First-principles data

formula; space group; case; theory; remark; result; experiment
tantalum molybdenum carbide TaMoC2; Imm2; (100)-oriented surface, 8.8 Å thick layer; r²SCAN; doubtful: it includes the strain energy of another functional's geometry; surface formation energy 2.99 J/m^2; -
Ga3AlTe2SeS; -; sheet; PBE0@PBE; doubtful; ionization potential (IP) 6.23 eV; -
Zr3SSe5; Cm; -; r2SCAN+D3(BJ); -; incompressibility 34 GPa; -
tetragonal SnO; -; substitutional Bi on the Sn site, site fraction 1/16; rev-vdW-DF2; -; average DOS within approximately ±0.4 eV of the Fermi level 0.094 states/eV per atom; -
rutile (TiO2); -; neutral O-site vacancy, 24 atoms per supercell; GGA-PBE; doubtful: the moment doesn't fit the electron count, so bands are partly filled on this k-mesh; "total magnetic moment per cell 1.621 Bohr magnetons; largest local spin magnetic moment μ_spin 0.278 Bohr magnetons"; -
In2BrI; Amm2; sheet, 3L; rev-vdW-DF2; -; "average nearest-neighbor distance ⟨dNN⟩ 3.132 angstrom; height difference Δz between the highest and lowest atoms 16.11 angstrom; avg. interlayer spacing 6.247 angstrom"; -
Ba4SnPbO8; Cmmm; -; r2SCAN+D3(BJ); -; CBM effective mass 0.48 mₑ; -
molybdenum tungsten selenide MoWSe4; C2/m; sheet, 1L; rev-vdW-DF2; -; ionization potential (IP) 5.24 eV; -
Co2GaAl; P4/mmm; (110) surface, 6.0 Å film; GGA-PBEsol; -; work function Φ 4.91 eV; -
1T-TaS2; P-3m1; sheet, 2 layers; LDA; -; work function Φ 5.35 eV; TaS2 (P-3m1): work function 5.2 eV
HfZrBr4Cl4; P2; -; PBE+D3(BJ); doubtful; directional harmonic mean hole mass ⟨1/mh*⟩⁻¹ 1.637 mₑ; -
orthorhombic NaO4Cl(001) surface; -; 7.1 Å thick layer; PET-OMat-S (machine-learned potential); -; surface formation energy 0.12 J/m^2; -
Ti-Cu-Al compound Ti3Cu2Al; Pmmn; -; PET-OMat-S (machine-learned potential); -; "Hill shear modulus 50.21 GPa; VRH-averaged elastic modulus E 131.6 GPa; νH 0.311; isotropic aggregate VP 5.780 km/s; polycrystalline transverse sound velocity 3.029 km/s; θD from the mean sound velocity 408.5 K"; -
Zr-Pt-Zn compound Zr2PtZn; P4mm; (110)-oriented surface, 4.7 Å thick layer; GGA-PBEsol; -; work function Φ 4.07 eV; -
Cd4MgSe2Te3(100) surface; I-4m2; 4.5 Å thick layer; vdW-DF; -; ionization potential (IP) 5.32 eV; -
cadmium mercury telluride CdHgTe2; P4/mmm; -; PET-OMat-S (machine-learned potential); -; volume per atom 28.9 A^3/atom; -
Ga3Al3As3SbP2; P31m; -; PBEsol0; -; calculated Eg 2.53 eV; -
CoSb2Te4; R-3m; sheet, 1L; rev-vdW-DF2; -; magnetic moment per atom 0.15 μB/atom; -
alpha-Ga2O3; R-3c; (0001) surface, 11.2 Å film; GGA-PBEsol; -; "average nearest-neighbor distance ⟨dNN⟩ 1.889 angstrom; extent of the slab's atomic coordinates along the surface normal 9.137 angstrom; minimum nearest-neighbour distance 1.782 angstrom"; -
Ti2CN; R-3m; (11-20) surface, 9.0 Å film; r²SCAN; -; surface formation energy 3.44 J/m^2; -
ZrMg4GeO8; I-4; -; r²SCAN; -; volume per atom 12.9 A^3/atom; -
B1 BaS(001) surface; -; 12.9 Å thick layer; GGA-PBE; -; surface formation energy 0.31 J/m^2; -
rhombohedral CrCl3; R-3; sheet, 1 layer; r2SCAN+rVV10; -; cleavage energy 0.21 J/m^2; -
zirconium tantalum carbide Zr2TaC3; I4/mmm; (001)-oriented surface, 20.6 Å thick layer; PET-OMat-S (machine-learned potential); -; surface formation energy 1.38 J/m^2; -
rutile VO2(100) surface; P42/mnm; 6.8 Å thick layer; PW91; -; calculated Eg 0.00 eV; bulk VO2 (monoclinic M1, P21/c): band gap 0.7 eV (approximate, insulating phase below 68 C)
Mg2CdHg2S2Te3; Cm; -; LDA; -; "lattice parameter along the a axis 22.65 angstrom; lattice constant b 4.351 angstrom; cell parameter along the c axis 6.001 angstrom; mass density 5.868 g/cm^3; average nearest-neighbor distance ⟨dNN⟩ 2.586 angstrom; β angle of the conventional unit cell 105.0 °"; -
anatase HfO2(100) surface; -; 8.0 Å thick layer; PW91; -; ionization potential (IP) 6.71 eV; -
GeSiO4; C2221; -; HSE03; -; calculated Eg 6.16 eV; -
InSbSeTe2; R3m; sheet, 1 layer; PBE+D3(BJ); doubtful: the gap is so narrow that the bands may be inverted; CBM effective mass 0.25 mₑ; -
Nb3Co8; C2/m; (100) surface, 8.0 Å film; GGA-PBE; -; "average DOS within approximately ±0.2 eV of the Fermi level 1.250 states/eV per atom; spin polarization P close to the Fermi level -43.02 %; largest local spin magnetic moment μ_spin 1.518 Bohr magnetons"; -
InBNP; R3m; (11-20) surface, 10.2 Å film; HSE; -; calculated smallest direct gap 0.973 eV; -
gallium scandium nitride Ga5ScN6; R3; -; mBJ; -; "calculated width of the largest electronic gap close to EF 3.435 eV; calculated ε(lowest unoccupied) − ε(highest occupied) 3.435 eV"; -